DFT results

Ta2AuBe2 in Cmmm was studied in r²SCAN, where its atomic volume equals 14 Å3/atom. Sn8P7S in Fm-3m, No. 225 was studied in r²SCAN, where its atomic volume equals 22 Å3/atom. CuCdGeSi2As5 in P1, No. 1 was studied in HSE06, where its atomic volume equals 22 Å3/atom. Within r²SCAN, HgTaS2 in P-6m2, No. 187 is found to have an atomic volume of 22 Å3/atom. Within r²SCAN, NaYGeSe4 in P2_1/m, No. 11 is found to have an atomic volume of 27 Å3/atom. Li7F in P-3m1, No. 164 was studied in r2SCAN+rVV10, where its atomic volume equals 17 Å3/atom. Within r²SCAN, Na2ZnGaH2 in P4mm, No. 99 is found to have an atomic volume of 18 Å3/atom. Within r²SCAN, YZn4Al4P8 in P-3m1, No. 164 is found to have an atomic volume of 20 Å3/atom. LiNb3P4 in R3m was studied in r²SCAN, where its atomic volume equals 16 Å3/atom. Within r²SCAN, ZrBe2As in P4/nmm, No. 129 is found to have an atomic volume of 15 Å3/atom. ReBeB2 in P-6m2, No. 187 was studied in r²SCAN, where its atomic volume equals 9 Å3/atom. Within r²SCAN, Na2Sr2Ti4VSi2O16(PO4) in C2, No. 5 is found to have an atomic volume of 12 Å3/atom. NaPbSeBr in P4/nmm, No. 129 was studied in optB86b-vdW, where its atomic volume equals 28 Å3/atom. Within r²SCAN, LaAcAl2O6 in P4/mmm, No. 123 is found to have an atomic volume of 11 Å3/atom. Experiment gives Sr2GaTaO6 (I4/m) a volume of 12.27 Å³/atom (298 K, diffraction). cubic double perovskite strontium gallium tantalate was studied in r²SCAN, where its atomic volume equals 12 Å3/atom. Within HSE06, CdSnTeO6 in R3, No. 146 is found to have an atomic volume of 14 Å3/atom. Tl4Sn3O8 in P-3m1, No. 164 was studied in r²SCAN, where its atomic volume equals 21 Å3/atom. Within r²SCAN, Ba2SnSbO6 in Fm-3m, No. 225 is found to have an atomic volume of 15 Å3/atom. PaH2 in I4/mmm, No. 139 was studied in r²SCAN, where its atomic volume equals 11 Å3/atom. K2Al2Si3O10 in Fdd2 was studied in r²SCAN, where its atomic volume equals 15 Å3/atom. Within r2SCAN+D4, AuC4N3 in P2_1/m, No. 11 is found to have an atomic volume of 17 Å3/atom. AgScS2 in R-3m, No. 166 was studied in r²SCAN, where its atomic volume equals 19 Å3/atom. Experimentally, HoBi (Fm-3m) has a volume of 30.20 Å³/atom (diffraction). Within r2SCAN+rVV10, HoBi in Fm-3m is found to have an atomic volume of 30 Å3/atom. Ca2Rh3Sb in R-3m was studied in r²SCAN, where its atomic volume equals 19 Å3/atom.